First-principles data

Calculations on orthorhombic nickel monogermanide (Pnma) with PBE yield a cell volume per atom of 13.8 Å³/atom. As measured, it has a volume of 13.40 Å³/atom (diffraction). Calculations on BePr₃PSe₄ (P4̄3m) (at 3 GPa) with MACE-MPA-0 (machine-learned potential) yield a cell volume per atom of 26.8 Å³/atom. With PBE, we obtain for WTiO4 (P21/c) (+2% uniaxial strain along [100]) a cell volume per atom of 11.2 Å³/atom. With PBE, we obtain for CaHfO₂F₂ (R3m) (-0.8% uniaxial strain along [11-20]) a cell volume per atom of 12.4 Å³/atom. Calculations on In₄GaAl₂P₇ (R3m) (-1.5% uniaxial strain along [11-20]) with PBE yield a cell volume per atom of 23.8 Å³/atom. With PET-OMat-S (machine-learned potential), we obtain for Cd₂AsCl (P3m1) a cell volume per atom of 31.2 Å³/atom. Calculations on CoBi₂GeO₆ (R3) (-2.25% biaxial strain in the (0001) plane) with PET-OMat-S (machine-learned potential) yield a cell volume per atom of 12.3 Å³/atom. Calculations on Pt₆AgZn (P4/mmm) (-1% uniaxial strain along [100]) with PET-OMAD-S (machine-learned potential) yield a cell volume per atom of 14.9 Å³/atom.